Calculated properties

BaAu2In2 (Pnma), (013) surface by r2SCAN → surface energy per unit area 0.67 J/m^2
Ag4ZnGa (Pnma, no. 62) by RPBE (remark: on (001)) → electrochemical double layer capacitance per unit area at the RPBE level 15.8 μF/cm², E_pzc from RPBE -0.49 V
SrP2O6 (P21/c), (011) surface by r2SCAN → surface energy per unit area 0.74 J/m^2
La2AgAl3 (R-3m, no. 166), (02-21) face by the study of adsorption in HSE06 (starting from r²SCAN's structures) → Cl adsorption energy (HSE06) -2.58 eV, E_ads of OH (HSE06) -1.89 eV, ΔE_ads(Cl) − ΔE_ads(OH) (HSE06) -0.69 eV
In2GeSe (I-42d, no. 122) by the study of doping limits (r²SCAN+rVV10, against HSE06's band edges) → upper limit of the Fermi level under n-type doping, measured down from the CBM -0.69 eV, p-type doping limit above the VBM 0.37 eV
Bi2WO6 (Aea2, no. 41) by HSE06 → computed Eg^dir 3.55 eV, crystallographic density Dx 9.12 g/cc, E_hull (compound itself excluded from the hull) -37 meV/atom [observed: Bi2WO6 (Pca21): density = 9.5 g/cm³]
NaLaCuTe4 (P4/nmm, no. 129), (001) face by r²SCAN+rVV10 → surface energy per unit area 0.27 J/m^2
HfTaN (P4/nmm, no. 129) by PBEsol → magnetization M 0.00 μ_B/atom
rock-salt HfN (Fm-3m) by r2SCAN → crystal elongation from the Wulff construction 1, flatness of the equilibrium crystal shape 1, largest {hkl} Wulff area fraction 71 %, average surface energy γ_avg of the Wulff particle 1.793 J/m^2, nanoparticle formation energy (size 5 nm) -1.736 eV atom⁻¹, sphericity of the Wulff shape 0.87
Tb3NS3 (Pnma, no. 62) by r²SCAN+rVV10 → electron effective mass 0.51 m0
CaCd4O5 (P-6m2, no. 187) by r²SCAN+rVV10 → average volume per atom 15.3 Å³/atom
Cu2HgSiTe2S2 (C2, no. 5) by HSE06 → computed E_gap 1.01 eV
Ba2SnAs2 (P21/c, no. 14) by HSE06 → computed Eg^dir 0.84 eV, computed band gap with SOC 0.81 eV
Cu5V2O10 (P-1) by r²SCAN+U+rVV10 → computed E_gap 1.75 eV [observed: Cu5V2O10 (P21/c): band gap = 2.03 eV (film, spectroscopic ellipsometry)]
V4W5Mo2 (C2/m, no. 12) by r2SCAN → modulus of rigidity 100 GPa, modulus of elasticity 268 GPa
K2ZnSiO4 (Pca21) by HSE06 → average volume per atom 14.6 Å³/atom